Calculated properties

Q: What does MACE-MPA-0 (machine-learned potential) give for RhNiHg2 (space group P4/mmm) (on the lattice of RhNiZn2) (remark: without LO-TO splitting)?
A: The highest zone-center phonon is 325 cm⁻¹.

Q: What does LDA give for HfNb₂ (space group Cmmm)?
A: The density of states within about 0.2 eV of the Fermi level is 1.384 states/eV per atom.

Task: estimate the PBEsol result for Ba4Ra2As3I3 (space group P-1).
Answer: calculated band gap 1.1 eV

As measured, unstrained TeO2 (alpha-TeO2 (paratellurite), P41212) has a smallest direct gap of 3.79 eV (powder, diffuse reflectance spectroscopy).
Q: What does HISS give for TeO₂ (space group C2) (-3% (100) biaxial strain)?
A: The calculated smallest direct gap is 5.092 eV.

Q: What does r2SCAN give for BaCa₃Pd (space group Pm3̄m)?
A: The volume is 39 Å³ per atom.

Task: estimate the PBEsol result for NaIn₃P₂S₂ (space group P4̄m2).
Answer: lowest optical phonon at the zone centre (negative if imaginary) 46.53 cm⁻¹

Task: estimate the rVV10 result for Sn₃STe₅ (space group R3).
Answer: formation energy -0.2 eV per atom

Task: estimate the PBEsol result for Hf2TiCN (space group R3m) (remark: doubtful: the cell is unstable against strain in DFT).
Answer: elastic constant C11 402.3 GPa, elastic constant C12 88.49 GPa, elastic constant C13 84.17 GPa, elastic constant C33 371.4 GPa and elastic constant C44 -46.72 GPa

Q: What does optB88-vdW give for ordered W₀.₅Mo₀.₅Pt (space group Pmmm)?
A: The density of states within about 0.2 eV of the Fermi level is 0.837 states/eV per atom and the mean Fermi velocity is 3.594 10⁵ m/s.

Task: estimate the MACE-MPA-0 (machine-learned potential) result for ordered Hf₀.₅Zr₀.₅Co₂ (space group F4̄3m).
Answer: longitudinal speed of sound in a polycrystal 4.833 km/s, transverse speed of sound in a polycrystal 2.156 km/s and elastic Debye temperature 302.5 K

Task: estimate the TM result for Sr₂PbS₄ (space group P2₁/m).
Answer: electron effective mass 0.40 electron masses

Q: What does LDA+SOC give for HfZr₄Cu (space group P4/mmm) (in the HfZr₄Ag lattice)?
A: The density of states within about 0.2 eV of the Fermi level is 1.227 states/eV per atom.